We ran HLE16 on TeAsI (P2_1/m) (+2.4% biaxial strain in the (100) plane) and found that its hole effective mass (harmonic mean over directions) is 3.353 m₀.
We ran DD-RSH-CAM on Rb2InGaAs2O (Cm) (at 4 GPa) and found that its calculated direct band gap is 2.239 eV.
We ran r²SCAN on Ge7Si2C3 (P3m1) and found that its cell volume per atom is 16 Å³ per atom.
We ran r²SCAN on bcc tantalum and found that its average DOS within approximately ±0.2 eV of the Fermi level is 1.276 states/eV per atom and its average Fermi velocity is 6.140 10⁵ m/s.
We ran r²SCAN on Sc6Zn6In2Sn (C2/m) and found that its mean bond length between the In site and its 2 nearest neighbours is 2.771 Å.
When ordered PbSe0.5S0.5 (P4/mmm) (+3% shear strain between [001] and [110]) is calculated with GGA-PBEsol, the E_strain is 1.310 meV/atom and the shear stress is 0.546 GPa.
We ran GGA-PBEsol on FeCo2PtN (P4/mmm) (-1% biaxial strain in the (001) plane) and found that its cell volume per atom is 11 Å³ per atom.
We ran LDA on CaNb2O6 (P4/mmm) (remark: doubtful: it includes the strain energy of another functional's geometry) and found that its formation enthalpy is -3.2 eV/atom. When CaNb2O6 (Pbcn) is measured, the formation enthalpy is -2664 kJ/mol (powder, 298.15 K).
When Ge2Ga2S5 (P-3m1) (-1.2% biaxial strain in the (0001) plane) is calculated with SCAN, the average DOS within approximately ±0.2 eV of the Fermi level is 0.114 states/eV per atom.
When 2H-NbS2 (P63/mmc) is calculated with LDA (remark: doubtful: it includes the strain energy of another functional's geometry), the relative energy vs. the R3m polymorph is 1.95 meV/atom.
When Pd3Au2Ga2 (C2/m) (-1% uniaxial strain along [001]) is calculated with vdW-DF2 (remark: doubtful: the cells may differ in a second way, such as a distortion that only some of them made, so their differences needn't come from the stated change), the average DOS within approximately ±0.2 eV of the Fermi level is 0.347 states/eV per atom.
We ran r²SCAN on RuMo2Si2 (C2/m) and found that its formation enthalpy is -0.3 eV/atom.
We ran r²SCAN on TiPd2In (P4/mmm) and found that its cell volume per atom is 17 Å³ per atom.
We ran GGA-PBEsol on Mg3STe2 (Imm2) and found that its density is 3.405 g/cm3, its nearest-neighbor distance averaged over all atoms is 2.567 Å, its lattice parameter a is 4.365 Å, its length of lattice vector b is 13.15 Å, its c-axis length is 6.122 Å and its mean bond length between the Mg site and its 4 nearest neighbours is 2.677 Å.
When Cu5Zn4Sn (P4/mmm) is calculated with r²SCAN+SOC (remark: doubtful: it includes the strain energy of another functional's geometry), the formation enthalpy is 0.0 eV/atom.
When Al3Ga2N5 (I-4m2) is calculated with SevenNet-l3i5 (machine-learned potential), the formation enthalpy is -1.1 eV/atom.
When ScPd4ZnGa2 (P4/mmm) (P4/mmm order with 100% unlike pairs) is calculated with PBEsol+DMFT, the long-time d-shell moment in the paramagnet (maximum over sites) is 0.010 Bohr magnetons, the largest instantaneous d-shell moment m_inst is 0.705 Bohr magnetons and the quasiparticle mass enhancement is 1.012.
When V4Fe7RhSi4 (P-43m) (on the lattice of Mn4Fe7RhSi4) is calculated with PBEsol+DMFT, the long-time d-shell moment in the paramagnet (maximum over sites) is 0.616 Bohr magnetons, the largest instantaneous d-shell moment m_inst is 1.774 Bohr magnetons and the quasiparticle mass enhancement is 1.777.
We ran GGA-PBEsol on ZrMnPd6 (P4/mmm) and found that its stiffness matrix element C44 is 108.9 GPa, its Poisson's ratio (Voigt–Reuss–Hill average) is 0.321, its longitudinal sound speed in the polycrystalline material is 5.144 km s⁻¹, its aggregate shear-wave velocity V_S is 2.642 km s⁻¹ and its Debye temperature Θ_D from the average sound velocity is 357.2 K.
We ran GGA-PBEsol on VGa2O4 (Imma) and found that its formation enthalpy is -1.9 eV/atom.
We ran SevenNet-l3i5 (machine-learned potential) on CoCu5Al4 (P3m1) and found that its compression modulus is 133 GPa.
When Ca4Cu8SnGeAs6 (I-42m) is calculated with GGA-PBEsol, the cell volume per atom is 17 Å³ per atom.
We ran HSE06 on Ca2PtO4 (Cmmm) and found that its calculated direct band gap is 3.477 eV.
We ran LDA on Mn6BGe2 (P-62m) and found that its average DOS within approximately ±0.2 eV of the Fermi level is 1.319 states/eV per atom, its spin polarization near the Fermi level is -6.35 % and its highest spin moment of any atom is 2.572 Bohr magnetons.
We ran GGA-PBEsol on KFeO6I (P312) (at 5 GPa) (remark: doubtful: the gap is so narrow that the bands may be crossed or inverted) and found that its calculated E_gap is 0.1 eV.
When Pt5SSe8Te (P3m1) (+2% biaxial strain in the (0001) plane) is calculated with HSE06+D3(BJ), the calculated E_gap is 0.0 eV.
We ran BEEF-vdW on AgCo4 (I4/m) and found that its average DOS within approximately ±0.2 eV of the Fermi level is 0.956 states/eV per atom, its spin polarization near the Fermi level is -69.70 % and its highest spin moment of any atom is 1.668 Bohr magnetons.
When Li3CeSb2 (P-3m1) (+1.2% shear strain between [11-20] and [1-100]) is calculated with HSE06, the calculated E_gap is 0.2 eV.
We ran GGA-PBEsol on Sc5PdZn4 (P4/mmm) and found that its cell volume per atom is 18 Å³ per atom.
We ran mBEEF on NbWMn2 (Fm-3m) and found that its average DOS within approximately ±0.2 eV of the Fermi level is 0.561 states/eV per atom and its average Fermi velocity is 4.209 10⁵ m/s.
When Ti2FeN (P6_3/mmc) is calculated with PET-OMat-S (machine-learned potential), the compression modulus is 144 GPa.
When NbMoAl6 (P4/mmm) is calculated with MACE-MPA-0 (machine-learned potential), the compression modulus is 158 GPa.